Calculated properties

tin(II) iodide (space group No. 166) / HSE06@PBE / calculated band gap: 2.28 eV; vs measured: SnI2 (C2/m): band gap = 2.4 eV
WMo2 intermetallic (space group No. 63), (001) face, 11.1 Å thick layer / PBEsol / calculated band gap: 0.00 eV
LaIr2As2 (space group P4/nmm) / PW91 / calculated band gap: 0.00 eV
Ga3Al2Sb5, (11-20) film, about 9 Å thick ({110} on the underlying cubic axes), with As for the outermost Sb / HSE06@PBE / calculated band gap: 1.18 eV
copper indium aluminum oxide Cu3In2AlO6, film with its surfaces parallel to the (100) planes, around 14 Å in thickness, indices relative to the ordered structure's axes / HSE06 / calculated band gap: 1.27 eV
indium gallium aluminum phosphide In5GaAl2P8 (space group No. 42) / PBE / calculated band gap: 1.14 eV
bismuth oxybromide, isolated sheet / LDA (VWN) / calculated band gap: 2.32 eV
yttrium scandium aluminum nitride YScAl2N4 (space group No. 166), (11-20) face, 4.7 Å thick layer / PBE / calculated band gap: 0.44 eV
FeCoNi intermetallic (space group No. 107), (110) face, 8.7 Å thick layer / PBE / calculated band gap: 0.00 eV
indium phosphide / HSE06@PBE / calculated band gap: 1.32 eV; vs measured: band gap = 1.34 eV (zincblende, 300 K, direct)
indium monosulfide (space group No. 187), isolated sheet, 2L / PBE0@PBE / calculated band gap: 2.79 eV; vs measured: bulk InS (orthorhombic, Pnnm): band gap = 2.07 eV (4.2 K)
Ca2CrWO8 (space group I-4m2) / HSE03 / calculated band gap: 3.88 eV
Ir2PtPd2Ni3Si4 (space group Pm) / optB86b-vdW / calculated band gap: 0.00 eV
InGaAs2 (space group P3m1), (11-20) surface, 10.4 Å film / r2SCAN / calculated band gap: 1.28 eV; vs measured: bulk Ga0.5In0.5As (alloy, F-43m): band gap = 0.81 eV
Tl2Pt4P3I3 (space group No. 156) / PBEsol / calculated band gap: 0.00 eV
hafnium zirconium carbide Hf2ZrC3 (space group No. 71) / optB88-vdW / calculated band gap: 0.00 eV
Ca3As2O8 (space group R-3m) / revTPSS / calculated band gap: 4.29 eV
Al2AsSb (space group No. 160), (11-20) face, 10.5 Å thick layer / PBE0@PBE / calculated band gap: 1.77 eV
La2AsN (space group No. 123) / RPBE / calculated band gap: 0.00 eV
AlGaNP (space group No. 160), (11-20) face, 3.5 Å thick layer / PBEsol / calculated band gap: 2.39 eV
Sn4Se7S (space group No. 156) / r2SCAN+D3(BJ) / calculated band gap: 1.00 eV
Ge2Si (space group No. 31), (100) face, H-capped slab of thickness 6.0 Å / HSE06 / calculated band gap: 2.26 eV
antimony telluride (space group No. 62) / LDA (remark: doubtful) / calculated band gap: 0.30 eV; vs measured: Sb2Te3 (R-3m): band gap = 0.28 eV
TiCu intermetallic (space group No. 187), (11-20) face, 8.1 Å thick layer / PBE / calculated band gap: 0.00 eV
AgAl3 intermetallic (space group No. 187), (11-20) face, 13.0 Å thick layer / r2SCAN / calculated band gap: 0.00 eV
SnSi2O6 (space group No. 21) / PBEsol / calculated band gap: 3.30 eV
chromium disilicide (space group No. 139), (110) face, 10.9 Å thick layer / r2SCAN (remark: doubtful) / calculated band gap: 0.00 eV; vs measured: bulk CrSi2 (P6222): band gap = 0.35 eV
zinc-blende CdTe (space group F-43m), (110) surface, 9.2 Å film / HSE06@PBE / calculated band gap: 2.17 eV; vs measured: bulk CdTe (F-43m): band gap = 1.47 eV (300 K)
nickel monoaluminide (space group No. 166), (11-20) face, 5.5 Å thick layer / PBE / calculated band gap: 0.00 eV; vs measured: bulk NiAl (CsCl structure, Pm-3m): band gap = 0 eV (metallic, no gap)
carbon (space group No. 166), isolated sheet, 5L / optB88-vdW / calculated band gap: 0.00 eV; vs measured: C (graphene): band gap = 0.5 eV (monolayer, film, epitaxial layer periodically bonded to SiC substrate, grown at 1360 C; not free-standing graphene, angle-resolved photoemission)
Zn3SSe2 (space group No. 146) / LAK / calculated band gap: 2.53 eV
lanthanum bismuth aluminum oxide La2BiAlO6 (space group No. 148) / r2SCANh / calculated band gap: 2.93 eV